Computed values

Formula	Space group	System	Functional	Remark	Result	expt.
InGaAl2Sb4	P-42m, No. 111	-	DFT-PBE	-	wavenumber of the lowest-lying optical phonon at the Brillouin zone centre (negative if imaginary) 44.87 cm-1	-
Rb3NbO8	I-42m, No. 121	-0.5% biaxial strain in the (100) plane	DFT-PBE	-	theoretical smallest valence-to-conduction band gap at the same k-point 2.983 eV	-
InPb2VO6	Amm2	-	DFT (LDA)	-	atomic volume 13.6 Å^3/atom	-
elemental erbium (Er)	Fm-3m, No. 225	+1.6% uniaxial strain along [001]	DFT-PBEsol	-	DOS within ~0.2 eV of EF 8.788 states/eV per atom; spin polarization ratio near the Fermi energy -87.04 %; maximum local spin moment 2.338 μB; strain energy Es 0.437 meV atom⁻¹; uniaxial stress σ (positive in tension) 0.248 GPa	unstrained Er (hcp, P63/mmc): ordered moment = 9 μB (for Er, neutron diffraction)
BiNbTe4	P21/m, No. 11	-	DFT-PBE	-	DOS within ~0.4 eV of EF 0.691 states/eV per atom	-
TiNb2Mo5	Cm	-2.4% biaxial strain in the (001) plane, other dimensions held	DFT-r2SCAN	-	DOS within ~0.2 eV of EF 0.599 states/eV per atom; strain energy Es 33.60 meV atom⁻¹; ⟨σ∥⟩ (tension positive) -14.03 GPa	-
MnFePd3Pt3	P2/m, No. 10	on the lattice of MnFePd3Ni3	DFT-PBEsol	-	theoretical band gap 0.00 eV	-
TiZn	R-3m, No. 166	-	AM05	-	DOS within ~0.2 eV of EF 0.665 states/eV per atom; mean magnitude of the group velocity on the Fermi surface 3.797 10⁵ m/s; energy relative to the CsCl-type phase 154.3 meV atom⁻¹	-
zinc silicon nitride (ZnSiN2)	R-3m, No. 166	-3% biaxial strain in the (0001) plane, other dimensions held	HSE06@PBE	-	theoretical smallest valence-to-conduction band gap at the same k-point 4.617 eV	-
WTiC	Pna21, No. 33	-	DFT-PBE	-	longest W–neighbour distance in the first coordination sphere 2.128 angstrom	-
RhSn	P63/mmc	-	DFT-PBE	-	total density of states (TDOS) at EF 0.361 states/eV per atom; mean magnitude of the group velocity on the Fermi surface 7.952 10⁵ m/s	-
AlB3N2P2	Cm, No. 8	-	GFN1-xTB (tight binding)	without LO-TO splitting	highest Γ-point phonon frequency 879 cm-1	-
Ge3CO8	Cmmm, No. 65	-	SevenNet-l3i5 (machine-learned potential)	doubtful: it relaxed to a cell whose proportions differ from the given one's by over 8%	atomic volume 9.5 Å^3/atom	-
V10Ge3Si3	P-62m, No. 189	-	DFT-r2SCAN	-	a 7.165 angstrom; c lattice constant 4.849 angstrom; mass density 6.252 g cm⁻³; mean nearest-neighbour (NN) spacing 2.440 angstrom	-
hcp Fe	P63/mmc	-	DFT-PBE	-	DOS within ~0.2 eV of EF 1.261 states/eV per atom; mean magnitude of the group velocity on the Fermi surface 3.598 10⁵ m/s	-
bcc metallic silver	-	-	DFT-r2SCAN	-	mass density 10.24 g cm⁻³; mean nearest-neighbour (NN) spacing 2.832 angstrom; a 3.271 angstrom; smallest separation between any silver atom and another atom 2.832 angstrom	Ag (cubic close-packed, Fm-3m): density = 10.5 g/cm³
AlYSc2O6	R32, No. 155	-	DFT-HSE06	-	theoretical band gap 5.03 eV	-
NbO2	P42/mnm	on the lattice of VO2	revPBE	-	DOS within ~0.2 eV of EF 0.508 states/eV per atom	-
SrCaO2	R-3m, No. 166	+1.2% uniaxial strain along [0001]	DFT-PBE	-	mean transverse strain ε_trans -0.262 %	-
Al3Mn	Pm-3m, No. 221	-	DFT-r2SCAN	doubtful	Voigt–Reuss–Hill shear modulus 53.12 GPa; VRH Young's modulus 131.2 GPa; elastic stiffness c11 165.2 GPa; elastic stiffness c12 41.17 GPa; elastic stiffness c44 47.91 GPa; Poisson's ratio (Voigt–Reuss–Hill average) 0.235	-
dibismuth triselenide (Bi2Se3)	Pnma, No. 62	at 6 GPa	DFT-HSE06	-	theoretical band gap 1.11 eV	Bi2Se3 (quintuple-layer structure, R-3m) at ambient pressure: band gap = 0.3 eV (ARPES)
SrAg2Si2	I4/mmm	+2% biaxial strain in the (001) plane	DFT-PBEsol	-	(001) out-of-plane strain -1.743 %	-
TiAuAg2	P4/mmm, No. 123	-	EAM (force field)	-	atomic volume 17.5 Å^3/atom	-
lead hafnium oxide (PbHfO3)	Amm2, No. 38	-	DFT-r2SCAN	-	me* 0.34 m₀	-
Rb2LiCr3F12	R-3m, No. 166	-	PBE+U	-	atomic volume 15.6 Å^3/atom	-
β-Si3N4	P63/m	+0.5% uniaxial strain along [0001]	PBE0@PBE	-	theoretical band gap 6.31 eV	unstrained Si3N4 (amorphous): band gap = 5.0 eV (approximate value)
FeZnAsCl	Cm	+2.4% biaxial strain in the (001) plane, other dimensions held	PBE+D3(BJ)	-	magnetization M 0.00 μB per atom	-
CoPd3GeSi3	Pm, No. 6	-	WC	doubtful: it includes the strain energy of another functional's geometry	formation energy per atom -0.55 eV atom⁻¹	-
SnSTe	-	sheet, +1% biaxial strain in its plane	DFT-PBE	-	mean nearest-neighbour (NN) spacing 2.738 angstrom; thickness d from the bottommost to the topmost atom 10.41 angstrom; shortest bond length from Sn to its first coordination sphere 2.615 angstrom; longest Sn–neighbour distance in the first coordination sphere 2.960 angstrom	-
wurtzite indium mononitride	P63mc, No. 186	-	SevenNet-0 (machine-learned potential)	-	wavenumber of the lowest-lying optical phonon at the Brillouin zone centre (negative if imaginary) 77.99 cm-1	-
Fe3Co4Pt	I4/mmm, No. 139	-	EAM (force field)	doubtful: it relaxed to a cell whose proportions differ from the given one's by over 8%	Voigt–Reuss–Hill shear modulus 77.39 GPa; VRH Young's modulus 207.8 GPa; elastic stiffness c11 369.5 GPa; elastic stiffness c12 97.98 GPa; elastic stiffness c13 196.3 GPa; elastic stiffness c33 261.0 GPa	-
TaTi3Si2Ge2	Pmmm, No. 47	-	AM05	doubtful: it includes the strain energy of another functional's geometry	formation energy per atom -0.48 eV atom⁻¹	-